Simulation summary

crystal	symmetry	system	method	remark	result	lab value
RuInSr2O6(11-1)	#14	-	r²SCAN	-	surface formation energy 1.3 J/m^2	-
Y4BiIn3As8O32	#121	-	a fit to the RPA's screening (on r2SCAN's bands)	-	screening parameter μ 1.36 Å⁻¹	-
In3Co	#136	-	r2SCAN+rVV10	-	shear elastic modulus 51 GPa; Young's modulus E 128 GPa	-
GaAuAg3	#62	-	r²SCAN	-	density 11.47 g/cm3; energy relative to competing phases 53 meV per atom; cohesive energy 3.01 eV atom⁻¹; DOS(EF) 0.26 per eV per atom	-
WCr7Mg16N24	#6	-	r²SCAN	the magnetic order is undecided	largest site-resolved magnetic moment 1.24 Bohr magnetons; spontaneous magnetization 0.16 T	-
CuZr2(31-1)	#12	-	r²SCAN	-	work function Φ 3.8 eV	-
Li2CuAs	P63/mmc	-	r²SCAN	-	density 4.27 g/cm3; energy relative to competing phases -15 meV per atom; cohesive energy 3.07 eV atom⁻¹; DOS(EF) 0.08 per eV per atom	-
Au3Ag3Li(010)	#65	-	the study of adsorption in HSE06 (starting from r2SCAN's structures)	-	energy of adsorption of HCOO from the Heyd–Scuseria–Ernzerhof (HSE06) functional -0.71 eV	-
Al6C3N2(0001)	#166	-	r²SCAN	-	surface formation energy 1.2 J/m^2	-
In2Ir2Ac	#129	-	r²SCAN	-	magnetic moment per atom 0.0 μB/atom	-
Pd3SmTe4	#223	-	r²SCAN	-	density 7.68 g/cm3; energy relative to competing phases 115 meV per atom; DOS(EF) 0.35 per eV per atom	-
Pd3SmS4	#223	-	r²SCAN	-	density 6.58 g/cm3; energy relative to competing phases -21 meV per atom; DOS(EF) 0.43 per eV per atom	-
MoSr3O6	#148	-	HSE	-	heat of formation -2.6 eV atom⁻¹	-
BiLaOSe2	#129	bromine-for-selenium substitution	a hydrogen-like model (on r2SCAN+rVV10's band mass)	a hydrogen-like estimate	HSE06 trap depth of the deepest defect level, relative to the nearest band edge 0.00 eV; HSE06 depth of the Br donor level below the CBM 0.00 eV	-
Sn24CdPb7Te32	#160	-	HSEsol	-	volume 32 Å3/atom	-
ZnTi2N	#194	-	DFT-LDA	-	heat of formation -1.2 eV atom⁻¹	-
Ca6ZrO8	Fm-3m	-	r²SCAN	-	density 3.51 g/cm3; energy relative to competing phases 16 meV per atom; cohesive energy 6.06 eV atom⁻¹	-
gamma-TeO2	-	-	HSE	without LO-TO splitting	highest Γ-point phonon frequency 843 cm⁻¹	TeO2 (P43212): highest zone-centre phonon = 786 cm⁻¹ (single crystal, 85 K, Raman scattering)
CuBSeS(101)	#24	-	r²SCAN	-	surface formation energy 0.5 J/m^2	-
Ti4Cu2O	Fd-3m	(111) surface	r²SCAN	-	surface formation energy 2.1 J/m^2	-
Al4SrO7	#15	neutral oxygen vacancy	HSE	-	total magnetic moment difference (cell with one vacancy minus perfect cell) 0.00 Bohr magnetons	-
Bi2Ca2Se5	#164	-	HSE	-	magnetic moment per atom 0.0 μB/atom	-
SrGe7P10	#1	-	r²SCAN	-	total (electronic + ionic) dielectric constant ε0 for screening of a point charge 19.7	-
zinc-blende MgTe	-	-	a search for surface states (r2SCAN)	-	computed energy depth to which empty surface states extend into the bandgap 0.01 eV; computed extent of occupied surface states into the band gap 0.00 eV; computed total in-gap energy width of surface states 0.01 eV	-
Nb2Mg3O8	#15	-	DD-RSH-CAM with spin-orbit coupling	-	computed excess of the smallest direct bandgap over the fundamental bandgap at the DD-RSH-CAM level 0.10 eV	-
Cu4YGe2	#136	-	r²SCAN	-	heat of formation -0.4 eV atom⁻¹	-
Ni5ZrO4(BO3)2	Pnma	neutral Ni vacancy, Ni-rich	r2SCAN+U	-	E_f 3.8 eV	-
YSe2H2Br(100)	#11	-	r²SCAN	-	surface formation energy 0.1 J/m^2	-
Ba3Mg8V(PO4)8	P-3	-	r2SCAN0	the magnetic order is undecided	largest site-resolved magnetic moment 2.41 Bohr magnetons; spontaneous magnetization 0.05 T	-
In2Ag2Se3S	#5	platinum-for-indium substitution	r2SCAN+rVV10, against HSE06's band edges	-	donor transition level below the conduction band minimum 0.86 eV; acceptor ionization energy ΔEA from the valence band edge 0.96 eV; ionisation energy of the defect's deepest level with respect to the closer band edge 0.31 eV	-
W8YBa7O32	#5	-	B3LYP	-	computed Eg 1.7 eV	-
beta-Ca	-	-	r2SCAN+rVV10	-	magnetic moment per atom 0.0 μB/atom	-